{"formula": "rutile GeO2", "sg": "P42/mnm", "case": "+1% biaxial strain in the (001) plane", "xc": "PBEsol on HSE06 bands+SOC", "one-third of the trace of the electron mobility tensor at 300 K [cm²/(V s)]": 366.4, "mean mobility of electrons parallel to the strained plane at T = 300 K [cm²/(V s)]": 324.4, "electron mobility μe normal to the strain plane at 300 K [cm²/(V s)]": 450.5}
{"formula": "HP3-silicon disulfide", "xc": "PBEsol on HSE06 bands+SOC", "one-third of the trace of the electron mobility tensor at 300 K [cm²/(V s)]": 126.4, "300 K electron mobility parallel to the basal plane [cm²/(V s)]": 114.5, "μn (∥ c, T = 300 K) [cm²/(V s)]": 150.2, "mean mobility of electrons parallel to the strained plane at T = 300 K [cm²/(V s)]": 114.5, "electron mobility μe normal to the strain plane at 300 K [cm²/(V s)]": 150.2, "300 K hole mobility μp, avg. over crystal directions [cm²/(V s)]": 23.27}
{"formula": "AlAs2B", "sg": "R3m", "xc": "PBEsol on HSE06 bands+SOC", "one-third of the trace of the electron mobility tensor at 300 K [cm²/(V s)]": 387.1, "300 K electron mobility parallel to the basal plane [cm²/(V s)]": 354.5, "μn (∥ c, T = 300 K) [cm²/(V s)]": 452.5, "mean mobility of electrons parallel to the strained plane at T = 300 K [cm²/(V s)]": 354.5, "electron mobility μe normal to the strain plane at 300 K [cm²/(V s)]": 452.5, "300 K hole mobility μp, avg. over crystal directions [cm²/(V s)]": 636.7}
{"formula": "AlB2N2P", "sg": "P3m1", "xc": "PBEsol on HSE06 bands+SOC", "one-third of the trace of the electron mobility tensor at 300 K [cm²/(V s)]": 161.4, "300 K electron mobility parallel to the basal plane [cm²/(V s)]": 136.0, "μn (∥ c, T = 300 K) [cm²/(V s)]": 212.2, "mean mobility of electrons parallel to the strained plane at T = 300 K [cm²/(V s)]": 136.0, "electron mobility μe normal to the strain plane at 300 K [cm²/(V s)]": 212.2, "300 K hole mobility μp, avg. over crystal directions [cm²/(V s)]": 82.35}
{"formula": "ordered Al0.5Ga0.5N", "sg": "P-4m2", "xc": "PBEsol on HSE06 bands+SOC", "one-third of the trace of the electron mobility tensor at 300 K [cm²/(V s)]": 1096, "300 K electron mobility parallel to the basal plane [cm²/(V s)]": 1099, "μn (∥ c, T = 300 K) [cm²/(V s)]": 1090, "300 K hole mobility μp, avg. over crystal directions [cm²/(V s)]": 44.47, "hole mobility within the (001) plane at 300 K [cm²/(V s)]": 50.42, "out-of-plane (c-axis) hole mobility at 300 K [cm²/(V s)]": 32.57, "lab value": "Al0.5Ga0.5N (alloy, P63mc): electron mobility 33.6 cm²/(V s) (film, doped, 1.4e+18 carriers per cm³, 295 K, Hall mobility, van der Pauw Hall effect), electron mobility 74 cm²/(V s) (film, 4.4e+18 carriers per cm³, n-type, Si-In co-doped); Al0.5Ga0.5N (alloy, wurtzite, P63mc): hole mobility 2.7 cm²/(V s) (film, 2.2e+17 carriers per cm³, p-type, Mg-doped, on AlN/sapphire template)"}
{"formula": "w-boron nitride", "sg": "P63mc", "xc": "PBEsol on HSE06 bands+SOC", "one-third of the trace of the electron mobility tensor at 300 K [cm²/(V s)]": 2502, "300 K electron mobility parallel to the basal plane [cm²/(V s)]": 2288, "μn (∥ c, T = 300 K) [cm²/(V s)]": 2929, "300 K hole mobility μp, avg. over crystal directions [cm²/(V s)]": 490.0, "hole mobility within the (001) plane at 300 K [cm²/(V s)]": 552.7, "out-of-plane (c-axis) hole mobility at 300 K [cm²/(V s)]": 364.6, "lab value": "BN (cubic, F-43m): electron mobility 200 cm²/(V s) (300 K), hole mobility 500 cm²/(V s) (300 K), hole mobility 500 cm²/(V s) (5e+18 carriers per cm³, Hall mobility, p-type); BN (zincblende, F-43m): electron mobility 200 cm²/(V s) (n-type, highest achieved, donor density 6e16 cm-3)"}
{"formula": "alpha-MgH2", "sg": "P42/mnm", "case": "+4.5% shear strain between [001] and [100]", "xc": "PBEsol on HSE06 bands+SOC", "one-third of the trace of the electron mobility tensor at 300 K [cm²/(V s)]": 108.7}
{"formula": "AlBP2", "sg": "R3m", "case": "-0.8% uniaxial strain along [0001]", "xc": "PBEsol on HSE06 bands+SOC", "remark": "doubtful", "one-third of the trace of the electron mobility tensor at 300 K [cm²/(V s)]": 491.4, "μe along the stress axis at 300 K [cm²/(V s)]": 603.9, "300 K hole mobility μp, avg. over crystal directions [cm²/(V s)]": 274.2, "μh along the stress axis at 300 K [cm²/(V s)]": 89.08, "mean hole mobility transverse to the applied stress at 300 K [cm²/(V s)]": 366.8}
{"formula": "zinc-blende BeS", "sg": "F-43m", "xc": "PBEsol on HSE06 bands+SOC", "one-third of the trace of the electron mobility tensor at 300 K [cm²/(V s)]": 565.8, "300 K hole mobility μp, avg. over crystal directions [cm²/(V s)]": 153.6}
{"formula": "antifluorite lithium selenide", "case": "at 3 GPa", "xc": "PBEsol on HSE06 bands+SOC", "one-third of the trace of the electron mobility tensor at 300 K [cm²/(V s)]": 170.0, "300 K hole mobility μp, avg. over crystal directions [cm²/(V s)]": 42.65}
{"formula": "wurtzite AlN", "sg": "P63mc", "case": "at 6 GPa", "xc": "PBEsol on HSE06 bands+SOC", "one-third of the trace of the electron mobility tensor at 300 K [cm²/(V s)]": 688.1, "300 K electron mobility parallel to the basal plane [cm²/(V s)]": 806.1, "μn (∥ c, T = 300 K) [cm²/(V s)]": 451.9, "300 K hole mobility μp, avg. over crystal directions [cm²/(V s)]": 64.17, "hole mobility within the (001) plane at 300 K [cm²/(V s)]": 26.51, "out-of-plane (c-axis) hole mobility at 300 K [cm²/(V s)]": 139.5, "lab value": "AlN (P63mc) at ambient pressure: electron mobility 426 cm²/(V s); AlN (wurtzite, P63mc) at ambient pressure: hole mobility 14 cm²/(V s) (300 K, intrinsic), hole mobility 14 cm²/(V s) (highest value)"}
{"formula": "stishovite (SiO2)", "sg": "P42/mnm", "xc": "PBEsol on HSE06 bands+SOC", "one-third of the trace of the electron mobility tensor at 300 K [cm²/(V s)]": 368.7, "300 K electron mobility parallel to the basal plane [cm²/(V s)]": 336.1, "μn (∥ c, T = 300 K) [cm²/(V s)]": 433.8, "lab value": "SiO2 (amorphous): electron mobility 20 cm²/(V s) (300 K, lattice mobility); SiO2 (amorphous, vitreous): electron mobility 20 cm²/(V s) (approximate value)"}
{"formula": "zinc oxide", "sg": "F-43m", "case": "+1.2% uniaxial strain along [110]", "xc": "PBEsol on HSE06 bands+SOC", "one-third of the trace of the electron mobility tensor at 300 K [cm²/(V s)]": 313.8, "μe along the stress axis at 300 K [cm²/(V s)]": 321.5, "average electron mobility perpendicular to the stress at 300 K [cm²/(V s)]": 309.9, "lab value": "unstrained ZnO (P63mc): electron mobility 190 cm²/(V s) (298 K)"}
{"formula": "ordered Sc0.5Al0.5N", "sg": "R-3m", "case": "+3.38% shear strain between [0001] and [11-20]", "xc": "PBEsol on HSE06 bands+SOC", "remark": "doubtful", "one-third of the trace of the electron mobility tensor at 300 K [cm²/(V s)]": 493.2, "300 K hole mobility μp, avg. over crystal directions [cm²/(V s)]": 296.6}
{"formula": "alane", "sg": "R-3c", "xc": "PBEsol on HSE06 bands+SOC", "one-third of the trace of the electron mobility tensor at 300 K [cm²/(V s)]": 660.5, "300 K electron mobility parallel to the basal plane [cm²/(V s)]": 464.1, "μn (∥ c, T = 300 K) [cm²/(V s)]": 1053, "mean mobility of electrons parallel to the strained plane at T = 300 K [cm²/(V s)]": 464.1, "electron mobility μe normal to the strain plane at 300 K [cm²/(V s)]": 1053}
{"formula": "cassiterite (tin dioxide)", "case": "at 8 GPa", "xc": "PBEsol on HSE06 bands+SOC", "one-third of the trace of the electron mobility tensor at 300 K [cm²/(V s)]": 287.0, "300 K electron mobility parallel to the basal plane [cm²/(V s)]": 242.5, "μn (∥ c, T = 300 K) [cm²/(V s)]": 376.0, "lab value": "SnO2 (P42/mnm) at ambient pressure: electron mobility 240 cm²/(V s) (single crystal, 295 K, Hall mobility, Hall effect); SnO2 (cassiterite, P42/mnm) at ambient pressure: electron mobility 255 cm²/(V s) (lattice mobility)"}
{"formula": "magnesium germanium nitride", "sg": "R-3m", "case": "+0.8% uniaxial strain along [0001]", "xc": "PBEsol on HSE06 bands+SOC", "one-third of the trace of the electron mobility tensor at 300 K [cm²/(V s)]": 404.8, "μe along the stress axis at 300 K [cm²/(V s)]": 317.8, "average electron mobility perpendicular to the stress at 300 K [cm²/(V s)]": 448.3, "300 K hole mobility μp, avg. over crystal directions [cm²/(V s)]": 71.11, "μh along the stress axis at 300 K [cm²/(V s)]": 17.74, "mean hole mobility transverse to the applied stress at 300 K [cm²/(V s)]": 97.79}
{"formula": "SiC", "sg": "Imm2", "xc": "PBEsol on HSE06 bands+SOC", "one-third of the trace of the electron mobility tensor at 300 K [cm²/(V s)]": 1683, "300 K hole mobility μp, avg. over crystal directions [cm²/(V s)]": 746.8, "lab value": "SiC (4-layer polytype, P63mc): electron mobility 900 cm²/(V s) (300 K, handbook's upper value for pure samples); SiC (4H, P63mc): hole mobility 0.012 m²/(V s), or 120 cm²/(V s) (300 K, undoped)"}
{"formula": "rhombohedral Al4C3", "sg": "R-3m", "case": "+0.5% biaxial strain in the (0001) plane", "xc": "PBEsol on HSE06 bands+SOC", "one-third of the trace of the electron mobility tensor at 300 K [cm²/(V s)]": 212.2, "mean mobility of electrons parallel to the strained plane at T = 300 K [cm²/(V s)]": 272.6, "electron mobility μe normal to the strain plane at 300 K [cm²/(V s)]": 91.37, "300 K hole mobility μp, avg. over crystal directions [cm²/(V s)]": 22.14, "average hole mobility in the strained plane at 300 K [cm²/(V s)]": 27.50, "hole drift mobility perpendicular to the plane of strain (T = 300 K) [cm²/(V s)]": 11.40}
{"formula": "ordered Sc0.5In0.5N", "sg": "P3m1", "case": "-3% biaxial strain in the (0001) plane", "xc": "PBEsol on HSE06 bands+SOC", "one-third of the trace of the electron mobility tensor at 300 K [cm²/(V s)]": 640.6, "mean mobility of electrons parallel to the strained plane at T = 300 K [cm²/(V s)]": 739.6, "electron mobility μe normal to the strain plane at 300 K [cm²/(V s)]": 442.6, "300 K hole mobility μp, avg. over crystal directions [cm²/(V s)]": 23.81, "average hole mobility in the strained plane at 300 K [cm²/(V s)]": 35.19}
{"formula": "ordered Mg0.5Zn0.5Se", "sg": "R-3m", "xc": "PBEsol on HSE06 bands+SOC", "one-third of the trace of the electron mobility tensor at 300 K [cm²/(V s)]": 172.7, "300 K electron mobility parallel to the basal plane [cm²/(V s)]": 173.6, "μn (∥ c, T = 300 K) [cm²/(V s)]": 170.8, "μe along the stress axis at 300 K [cm²/(V s)]": 170.8, "average electron mobility perpendicular to the stress at 300 K [cm²/(V s)]": 173.6, "300 K hole mobility μp, avg. over crystal directions [cm²/(V s)]": 13.28}
{"formula": "AlGaP2", "sg": "P-4m2", "xc": "PBEsol on HSE06 bands+SOC", "one-third of the trace of the electron mobility tensor at 300 K [cm²/(V s)]": 233.0, "μn (∥ c, T = 300 K) [cm²/(V s)]": 330.6, "300 K hole mobility μp, avg. over crystal directions [cm²/(V s)]": 133.0, "hole mobility within the (001) plane at 300 K [cm²/(V s)]": 135.2}
{"formula": "aluminum arsenide", "case": "at 2 GPa", "xc": "PBEsol on HSE06 bands+SOC", "one-third of the trace of the electron mobility tensor at 300 K [cm²/(V s)]": 505.0, "300 K hole mobility μp, avg. over crystal directions [cm²/(V s)]": 199.5, "lab value": "AlAs (F-43m) at ambient pressure: hole mobility 105 cm²/(V s) (300 K); AlAs (cubic, F-43m) at ambient pressure: electron mobility 180 cm²/(V s) (300 K)"}
{"formula": "ordered AlP0.5Sb0.5", "sg": "P-4m2", "case": "+1% uniaxial strain along [100]", "xc": "PBEsol on HSE06 bands+SOC", "remark": "doubtful", "one-third of the trace of the electron mobility tensor at 300 K [cm²/(V s)]": 790.4, "average electron mobility perpendicular to the stress at 300 K [cm²/(V s)]": 746.1, "300 K hole mobility μp, avg. over crystal directions [cm²/(V s)]": 564.4, "μh along the stress axis at 300 K [cm²/(V s)]": 383.1, "mean hole mobility transverse to the applied stress at 300 K [cm²/(V s)]": 655.0}